Q: What does PBE give for a neutral P-on-Ag antisite defect (P_Ag) in Sr2AgAuP2 (P-6m2, #187) (24-atom supercell)?
A: The average nearest-neighbor outward relaxation at the defect site is 0.056 Å and the largest host-atom relaxation distance is 0.084 Å.

Q: What does AM05 give for Nb substituting for Zr (Nb_Zr) (site 2 of 2) in Zr3SiO8 (Cmmm, #65) (substitution level 1/6)?
A: The M_tot per cell is 1 μ_B and the maximum spin magnetic moment on a single atom is 0.387 μ_B.

Task: estimate the HSE06@PBE result for a (1 0 0)-oriented surface of tetragonal zirconia (slab thickness = 3.6 Å).
Answer: calculated E_g^dir 5.485 eV
As measured, ZrO2 (tetragonal, P42/nmc) has a smallest direct gap of 5.87 eV (film, nanostructure, 5 nm layers in Al2O3 nanolaminate, Al2O3 absorption subtracted, optical transmission and reflection).

Task: estimate the HSE06+D3(BJ) result for pyrargyrite silver thioantimonite.
Answer: calculated max. energy gap near E_F 1.753 eV and calculated occupied-unoccupied gap 1.753 eV
Experimentally, it has a band gap of 1.91 eV (single crystal, 300 K, optical absorption edge).

Q: What does r2SCAN give for Au4As5P (Cm)?
A: The V/N is 22.1 Å³/atom.

Task: estimate the PBEsol result for Cl substituting for N (Cl_N) in titanium nitride (TiN) (substitution level 1/16).
Answer: energy of substitution 4.01 eV

Task: estimate the PBEsol result for a (0001)-oriented surface of A-type gadolinium oxide (slab thickness = 11.7 Å).
Answer: surface energy per unit area 0.86 J m-2

Task: estimate the HSE06 result for YSc5N6 (C2/m, #12).
Answer: calculated band gap E_g 0.95 eV

Q: What does PET-OMAD-S (machine-learned potential) give for SnPbGe2 (R3m, #160)?
A: The E_f is 0.16 eV/atom.

Task: estimate the r2SCAN result for a 2D sheet of SnCuO2 (P4mm, #99) (2 monolayers) (remark: doubtful).
Answer: DOS within ~0.2 eV of E_F 0.243 states/eV per atom

Q: What does PBEsol0 give for Al substituting for Ge in Ge3Si3N8 (P-6) (8.33% Al) (remark: doubtful)?
A: The M_tot per cell is 1 μ_B.

Task: estimate the r2SCAN result for a (0001)-oriented surface of 2H-silver (slab thickness = 4.7 Å).
Answer: DOS within ~0.2 eV of E_F 0.281 states/eV per atom

Task: estimate the rev-vdW-DF2 result for a (1 1 1)-oriented surface of LuPd3 (Pm-3m, #221) (slab thickness = 4.6 Å).
Answer: DOS within ~0.2 eV of E_F 0.605 states/eV per atom

Task: estimate the PBEsol result for the neutral Ni vacancy (V_Ni) (site 1 of 3) in CoNi3Si4 (Pm, #6) (32-atom cell, chemical potentials of the pure elements).
Answer: energy of formation 2.16 eV

Q: What does r2SCAN give for Cd3ZnTe4 (Cm)?
A: The calculated E_g^dir is 1.357 eV.

Task: estimate the PBE result for a neutral Nb interstitial in Nb2AlC MAX phase (P63/mmc) (32-atom cell, from the pure elements) (remark: doubtful: it includes the strain energy of another functional's geometry).
Answer: energy of formation 3.66 eV

Task: estimate the PBE+D3 result for a 2D sheet of antimony telluride (Sb2Te3) (R-3m, #166) (2 monolayers).
Answer: cleaving energy 0.38 J m-2

Task: estimate the r2SCAN result for the (100) surface of Ni2Cu5 (C2/m) (8.2 Å film).
Answer: work function 4.57 eV

Task: estimate the PBE result for Al substituting for Hg (Al_Hg) in Hg2ZnTe3 (C2, #5) (substitution level 1/8).
Answer: energy of substitution 0.02 eV

Task: estimate the MACE-MPA-0 (machine-learned potential) result for a (0 0 1)-oriented surface of technetium (Tc) (Fm-3m, #225) (slab thickness = 11.6 Å).
Answer: surface energy per unit area 2.60 J m-2

Task: estimate the PET-OMat-S (machine-learned potential) result for TaW2N3 (P-6m2).
Answer: elastic stiffness c44 107.2 GPa

Q: What does r2SCAN give for IrAgSi2 (Pmn21, #31)?
A: The DOS within ~0.2 eV of E_F is 0.327 states/eV per atom.

Q: What does PBEsol give for a (11-20)-oriented surface of TaSiC2 (R3m, #160) (slab thickness = 4.8 Å)?
A: The DOS within ~0.2 eV of E_F is 0.286 states/eV per atom.

Q: What does PBEsol give for the (010) surface of NbW2Mo3 (Amm2) (4.5 Å film)?
A: The work function is 4.31 eV.